- θ-Al2Cu (I4/mcm): r2SCAN ρ(300 K) for 8 nm × 8 nm wire from r2SCAN 13.6 μΩ-cm
- Li2Pt3Al6 (P-3m1), wavelength: 633, thickness: 10: PBEsol, for the best-conducting or the mean polarisation lowest plasmon energy (best-conducting or mean polarization) 2.35 eV
- orthorhombic Bi4O7 (Pnma): HSE06 calculated minimum direct band gap 1.62 eV, calculated band gap with SOC 1.55 eV; vs lab value: Bi4O7 (P-1): band gap 1.89 eV (optical gap quoted from earlier work), band gap 1.82 eV (powder, UV-vis diffuse reflectance)
- HgCdSiSe4 (I-4): r2SCAN electronic part of the relative permittivity at the r²SCAN level 7.49
- Nb2In7C (R-3m): r2SCAN mean atomic volume 22.3 Å3/atom
- cubic CHf4N3 (Pm-3m): r2SCAN formation energy per atom -1.73 eV atom⁻¹
- orthorhombic B2KO6Ta (Pmc21): PBEsol formation energy per atom -2.61 eV atom⁻¹
- hexagonal As2BaCa (P-62m): HSE06 calculated minimum direct band gap 0.99 eV
- orthorhombic BiBr2Cl (Pnma): r2SCAN+rVV10 mean atomic volume 29.7 Å3/atom
- V3AlC (Pm-3m), wavelength: 450, thickness: 10: PBEsol, for the best-conducting or the mean polarisation lowest plasmon energy (best-conducting or mean polarization) 19.15 eV
- orthorhombic B2TiW (Amm2): r2SCAN mass density 10.27 g cm⁻³, formation energy with respect to competing phases 11 meV/atom, cohesive energy 7.08 eV atom⁻¹, Fermi-level density of states 0.18 per eV per atom
- rhombohedral Cl6CuHoSn (R3): HSE06 (remark: 4f levels left out) calculated E_g 3.99 eV
- tetragonal BF4NO2 (I-4): BSE on r2SCAN N K-edge linear dichroism 22.827 Mb, energy of the first N K-edge peak below the conduction band minimum (BSE) 10.1 eV
- rhombohedral CaF6Si (R-3): r2SCAN formation energy per atom -3.77 eV atom⁻¹; vs lab value: CaF6Si (tetragonal): formation enthalpy -2824 kJ/mol (298.15 K)
- monoclinic Br4OV2 (C2/m): r2SCAN+U+rVV10 mean atomic volume 23.5 Å3/atom
- Ti2NbO2N3 (Cmcm): r2SCAN calculated E_g 1.34 eV
- monoclinic AlF6HSr (C2): r2SCAN mean atomic volume 11.4 Å3/atom
- tetragonal In4Ti3 (I4/mmm): r2SCAN site magnetic moment (max.) 0.76 μ_B, J_s 0.00 T, magnitude of the spin polarisation of the Fermi-level density of states 0.0 %, E(lowest non-FM order) − E(FM) -4 meV per magnetic atom
- rhombohedral CCdN2 (R3m): r2SCAN m*_DOS,e 0.61 m₀, electron effective mass in the lightest direction 0.54 m₀, largest principal value of the conduction-band effective mass tensor 0.82 m₀, splitting between the lowest and next conduction bands at the conduction band minimum 4.88 eV, m*_DOS,h 2.71 m₀, hole effective mass in the lightest direction 1.37 m₀
- orthorhombic Hg3Mg (Imm2): r2SCAN mean atomic volume 23.6 Å3/atom
- orthorhombic As7Cl2Ga9S2 (Imm2): vdW-DF3-opt2 E_exf 13.0 meV/Å²
- BeP2O6 (C2): r2SCAN+rVV10 mass density 2.22 g cm⁻³, formation energy with respect to competing phases 43 meV/atom, cohesive energy 5.61 eV atom⁻¹
- HfTiO4 (Cmm2): r2SCAN mass density 6.93 g cm⁻³, formation energy with respect to competing phases 54 meV/atom, cohesive energy 7.24 eV atom⁻¹; vs lab value: HfTiO4 (Pbcn): density 7.21 g/cm³
- rock-salt YAs (Fm-3m): r2SCAN+rVV10 mass density 5.56 g cm⁻³, formation energy with respect to competing phases -294 meV/atom, cohesive energy 5.54 eV atom⁻¹, Fermi-level density of states 0.08 per eV per atom; vs lab value: density 5.59 g/cm³ (cubic), cohesive energy 1043 kJ/mol (heats of formation)